Calculated properties

1. Bi₂Te₃ (bismuth telluride) [#166], nanosheet, 1-layer-thick film: DFT-LDA electron affinity χ 4.57 eV; vs experiment: Bi2Te3 (R-3m): electron affinity 5.2 eV
2. NbW(010) slab [#67], 9.1 Å thick: DFT-LDA (remark: doubtful: it includes the strain energy of another functional's geometry) surface energy σ 3.08 J/m2
3. InAlPAs [#156]: HSE06@PBE calculated minimum direct energy gap 1.301 eV
4. Ta₂WRu(110) slab [#123], 4.5 Å thick: r2SCAN+SOC electronic density of states near the Fermi level (within about 0.2 eV) 0.944 states/eV per atom
5. defect stannite zinc indium selenide(101) slab, 15.3 Å thick: r²SCAN electron affinity χ 4.74 eV
6. In₃AsSb₂(010) slab [#44], 13.8 Å thick: GGA-PBE surface energy σ 0.35 J/m2
7. TiS2 [I-42d]: HSE03 calculated E_gap 2.02 eV; vs experiment: TiS2 (C6, P-3m1): optical gap 0.7 eV (298 K, Ti1+xS2, x near 0)
8. Ga₂SeS [#187], point defect As_Se, substituted fraction x = 1/8: DFT-LDA (remark: doubtful: it includes the strain energy of another functional's geometry) substitution energy E_sub 1.55 eV
9. Ti₂VN₃ [#139], point defect Fe_V, substituted fraction x = 1/5: HSE total magnetic moment per cell 9.867 Bohr magnetons, largest local magnetic moment (spin contribution) 3.534 Bohr magnetons
10. PX-phase PTO: GGA-PBE lattice constant a 12.69 angstrom, lattice parameter c 3.797 angstrom; vs experiment: a = 12.385, c = 3.82 Å (293 K, synchrotron powder diffraction)
11. ZrV₂N₃(101̄0) slab [#164], 10.5 Å thick: vdW-DF2 electronic density of states near the Fermi level (within about 0.2 eV) 0.570 states/eV per atom
12. PdBiSb(110) slab [#2], 9.4 Å thick: AM05 work function 3.79 eV
13. ScNbP₂Br₂ [#6], nanosheet, 1-layer-thick film: HSE03 (remark: doubtful) E_vac − E_VBM 6.08 eV
14. SnSSe [Cm], sheet, 1 layer: r2SCAN+rVV10 (remark: doubtful) conduction-band effective mass 0.34 m₀
15. In₂AlAsSb₂ [#156], neutral point defect V_In (next to 1 As and 3 Sb), biaxial ε∥ = +2%, (0001) plane in the ordered lattice's basis, cell size 24 atoms: GGA-PBEsol average outward displacement of the defect's nearest neighbors -0.428 angstrom, largest displacement of a host atom 0.436 angstrom
16. LiCoAs(001) slab [#129], 12.1 Å thick: DFT-LDA electronic density of states near the Fermi level (within about 0.2 eV) 0.856 states/eV per atom
17. PbCl₂ (lead(II) chloride) [#225], (110) face, 4.9 Å thick: HSE calculated minimum direct energy gap 5.022 eV; vs experiment: bulk PbCl2 (orthorhombic, Pnma): band gap 4.86 eV (5 K, from n=1 and n=2 excitons, assumed hydrogenic, exciton series)
18. MgZnSSe(112̄0) slab [#156], 12.1 Å thick: r²SCAN E_vac − E_VBM 6.29 eV
19. InGaSe2 [R3m], sheet, 1 layer: HSE calculated E_gap 2.51 eV
20. WMoS₂Se₂ [#187]: r²SCAN calculated max. energy gap near EF 0.655 eV, calculated ε(lowest unoccupied) − ε(highest occupied) 0.655 eV; vs experiment: WMoS2Se2 (alloy, P63/mmc): optical gap 1.74 eV (nanostructure, UV-Vis absorbance)
21. ZnCuF₄ [#140]: SevenNet-0 (machine-learned potential) atomic volume 11.1 Å³ per atom
22. MgI₂O₆ [#143]: PBE+D3(BJ) lattice constant a 5.611 angstrom, D_calc 4.894 g/cm³, mean interlayer d-spacing 4.656 angstrom
23. MgZnO₂ [#156], neutral point defect V_Mg (site 3 of 4), supercell size: 48 atoms: DFT-LDA average outward displacement of the defect's nearest neighbors 0.288 angstrom, largest displacement of a host atom 0.300 angstrom
24. rutile ruthenium(IV) oxide(001) slab, 7.8 Å thick: GGA-PBE average distance from each atom to its closest neighbor 1.897 angstrom, slab thickness d between the centres of the outermost atoms 6.069 angstrom, closest atom–atom distance 1.843 angstrom
25. CdI₂ (cadmium iodide), point defect Al_Cd in a sheet, +2.25% in-plane biaxial strain, 14.3% Al doping: HSE06@PBE E_vac − E_VBM 4.71 eV
26. thortveitite-type indium disilicate: GGA-PBE formation energy per atom -2.25 eV atom⁻¹
27. MoRu [Pm-3m]: GGA-PBE lattice constant a 3.111 angstrom, D_calc 10.87 g/cm³, average distance from each atom to its closest neighbor 2.694 angstrom, closest atom–atom distance 2.694 angstrom
28. Hf₂SSe₃ [#6], nanosheet, 1-layer-thick film: r2SCAN+D3(BJ) calculated minimum direct energy gap 1.083 eV; vs experiment: bulk Hf2SSe3 (alloy, P-3m1): band gap 1.35 eV (300 K, optical absorption edge)
29. Ti₂ZrSnO₈ [#82]: GGA-PBEsol conduction-band effective mass 1.16 m₀
30. cubic barium stannate [#221]: PET-OMat-S (machine-learned potential) Voigt–Reuss–Hill shear modulus 87.39 GPa, polycrystalline Young's modulus (Hill) 215.2 GPa, C11 247.8 GPa, C12 76.30 GPa, C44 88.50 GPa, Poisson's ratio (Voigt–Reuss–Hill average) 0.231; vs experiment: shear modulus 99.9 GPa (cubic, ceramic), Young's modulus 244 GPa (cubic, ceramic, 298 K, about 95% dense), Poisson's ratio 0.22 (ceramic, 298 K, 95% dense, derived from measured E and G)
31. NiAl₅(100) slab [#65], 5.9 Å thick: GGA-PBE work function 4.48 eV
32. HfTiO4 [C2/m], (001) surface, 6.5 Å film: GGA-PBEsol E_vac − E_VBM 6.73 eV